{"compound": "Ba₂TiSnO₆", "space_group": "#225", "method": "DFT-r2SCAN", "r2SCAN-calculated ε_inf": 4.87}
{"compound": "LiAuF₄", "space_group": "#84", "method": "DFT-r2SCAN", "r2SCAN-calculated ε_inf": 2.40}
{"compound": "Li₂YReO₆", "space_group": "#146", "method": "DFT-r2SCAN", "r2SCAN-calculated ε_inf": 4.80}
{"compound": "Suzuki-type Li6MgBr8", "space_group": "Fm-3m", "method": "DFT-r2SCAN", "r2SCAN-calculated ε_inf": 3.18}
{"compound": "LiAgI₂", "space_group": "#26", "method": "DFT-r2SCAN", "r2SCAN-calculated ε_inf": 3.79}
{"compound": "chalcopyrite CuGaTe₂", "method": "DFT-r2SCAN", "r2SCAN-calculated ε_inf": 11.71, "measured": "electronic permittivity 8 (chalcopyrite, from refractive index squared)"}
{"compound": "chalcopyrite LiGaTe₂", "space_group": "#122", "method": "DFT-r2SCAN", "r2SCAN-calculated ε_inf": 6.63}
{"compound": "calciotantite (CaTa₄O₁₁)", "method": "DFT-r2SCAN", "r2SCAN-calculated ε_inf": 4.74}
{"compound": "Na₄Al₃Si₃O₁₂I", "space_group": "#218", "method": "DFT-r2SCAN", "r2SCAN-calculated ε_inf": 2.35}
{"compound": "RbCl3", "space_group": "R-3m", "method": "DFT-r2SCAN", "r2SCAN-calculated ε_inf": 3.28}
{"compound": "Li₂SrTiO₄", "space_group": "#121", "method": "DFT-r2SCAN", "r2SCAN-calculated ε_inf": 3.43}
{"compound": "SrCdBiH", "space_group": "#164", "method": "DFT-r2SCAN", "r2SCAN-calculated ε_inf": 13.50}
{"compound": "Sn₃Te₂Br₂", "space_group": "#166", "method": "DFT-r2SCAN", "r2SCAN-calculated ε_inf": 14.31}
{"compound": "rutile GeO₂", "method": "DFT-r2SCAN", "r2SCAN-calculated ε_inf": 4.05, "measured": "electronic permittivity 4.4 (along c)"}
{"compound": "SrPbS2", "space_group": "R-3m", "method": "DFT-r2SCAN", "r2SCAN-calculated ε_inf": 6.53}
{"compound": "Cs₂NaGaAs₂", "space_group": "#72", "method": "DFT-r2SCAN", "r2SCAN-calculated ε_inf": 6.62}